Calculated properties

hafnium germanate (P2/c, #13) / LDA (remark: doubtful: it includes the strain energy of another functional's geometry) / E$_{form}$: -2.82 eV/atom
Ti4CoBi2 (I4/mcm) / PBE / E$_{form}$: -0.32 eV/atom
TbCr$_{4}$P$_{2}$ (Pnnm, #58) / PBE / E$_{form}$: -0.59 eV/atom
CrB-type CaSi (Cmcm) / PBEsol / E$_{form}$: -0.58 eV/atom; vs observed: formation enthalpy = -99.21 kJ/mol, or -0.5141 eV/atom (powder, 298 K, Knudsen effusion mass spectrometry and microbalance)
YScGa$_{4}$Al$_{2}$N$_{8}$ (I$\bar{4}$m2, #119) / PET-OMAD-S (machine-learned potential) / E$_{form}$: -0.98 eV/atom
PbSrTi$_{2}$O$_{6}$ (P$\bar{6}$m2, #187) / BLYP (remark: doubtful: it includes the strain energy of another functional's geometry) / E$_{form}$: -2.69 eV/atom
InGaSe$_{2}$ (R3m, #160) / r2SCAN+D3(BJ) (remark: doubtful: it includes the strain energy of another functional's geometry) / E$_{form}$: -0.65 eV/atom
HfSiC$_{2}$ (P6$_{3}$mc, #186) / PBEsol / E$_{form}$: -0.05 eV/atom
WVO4 (Cmmm), spins ferromagnetic / PBE / E$_{form}$: -2.14 eV/atom
InSbS$_{4}$ (Cmmm, #65) / PBE / E$_{form}$: -0.08 eV/atom
LaReFe$_{9}$Co$_{2}$ (Imm2, #44) / PBE / E$_{form}$: 0.04 eV/atom
CsCl-type NiZr / r²SCAN / E$_{form}$: -0.33 eV/atom; vs observed: NiZr (Cmcm): formation enthalpy = -101 kJ/mol (298 K, direct synthesis calorimetry)